DFT results

When unstrained HgSe (F-43m) is measured, the volume is 28.15 Å³/atom (diffraction). Within PBEsol, zinc-blende HgSe (F-43m) (+4.5% biaxial strain in the (001) plane) is found to have an atomic volume of 29 Å³ per atom.

NaZnP (P4/nmm) (+3% uniaxial strain along [001]) was studied in PET-OMAD-S (machine-learned potential), where its atomic volume equals 19 Å³ per atom.

Within PBEsol, tetragonal GeSi5 (I-4m2) (pressurized to 1 GPa) is found to have an atomic volume of 20 Å³ per atom.

Experimentally, SnO2 (P42/mnm) has a volume of 11.91 Å³/atom (diffraction). rutile SnO2 was studied in PBE, where its atomic volume equals 13 Å³ per atom.